First-principles data

Pt3CoGeSi3 [Pm], -1% biaxial strain in the (001) plane; r2SCAN+rVV10; computed band gap: 0.00 eV
hexagonal AlBN₂ [P-6m2]; r2SCAN+rVV10; computed band gap: 2.80 eV
HfV2TiSi8 [Cm]; PW91; computed band gap: 0.00 eV
rhombohedral SnAl₂SrO₆ [R3]; PBE; computed band gap: 2.16 eV
Au2O2Se [I4/mmm]; LDA; computed band gap: 0.00 eV
trigonal ZnCd₂MgS₄ [P3m1], under biaxial strain of +1.5% in the (0001) plane; HSE06@PBE; computed band gap: 2.62 eV
orthorhombic NiPdGe₂ [Pmn2₁], +3.6% shear deformation between [100] and [001]; PBEsol; computed band gap: 0.00 eV
YScV2O6 [P-3m1], no spin; r2SCAN; computed band gap: 0.00 eV
tetragonal CdBaSb₂ [I4/mmm], under biaxial strain of -3% in the (001) plane; PBEsol; computed band gap: 0.00 eV
CuF₂, sheet, +1.2% in-plane biaxial strain; HSEsol; computed band gap: 4.66 eV
rhombohedral AlInMgO₄ [R3m], P = 6 GPa; PBEsol; computed band gap: 2.84 eV
rhombohedral Mn₃Mg₂LiO₈ [R3m], P = 10 GPa; PBEsol; computed band gap: 0.00 eV
cubic MgSr [Pm-3m], in the unit cell of SrHg; PBE; computed band gap: 0.00 eV
cubic TiPbO₃ [Pm-3m]; HSE06; computed band gap: 2.75 eV
rhombohedral Sb₂SSeTe [R3m], under biaxial strain of -1.5% in the (0001) plane; GW (G0W0 from PBE) (remark: doubtful: the step to a band edge, which was taken from another method's bands, may not hold here); computed band gap: 0.34 eV
orthorhombic Ge₂ZrSiO₆ [Amm2]; PBE; computed band gap: 2.68 eV
rhombohedral CdCl₂ [R-3m], under biaxial strain of +1.5% in the (0001) plane; LDA (VWN)+SOC; computed band gap: 3.01 eV [measured: unstrained CdCl2 (R-3m): band gap = 6.4 eV (single crystal, near-normal-incidence reflectance)]
K3Cl2I [P-6m2], at 2 GPa; GW (G0W0 from LDA); computed band gap: 5.61 eV
hexagonal AlB₃N₄ [P-6m2]; HSE06; computed band gap: 3.84 eV
monoclinic ordered Sc₀.₇₅Al₀.₂₅N [Pm]; HSE03; computed band gap: 1.89 eV
MoReS3Se [P3m1]; PBE; computed band gap: 0.00 eV
monoclinic Zn₄Cd₂PbSnTe₈ [Pm], under biaxial strain of -2.4% in the (010) plane; revPBE; computed band gap: 0.95 eV
orthorhombic Pb₂MgSe₂Te [Imm2], under biaxial strain of +0.75% in the (010) plane; PBEsol; computed band gap: 0.67 eV
monoclinic HfO₂, uniaxial strain ∥ [010]: +0.8%; r2SCAN; computed band gap: 4.53 eV [measured: unstrained HfO2 (monoclinic, P21/c): band gap = 5.8 eV]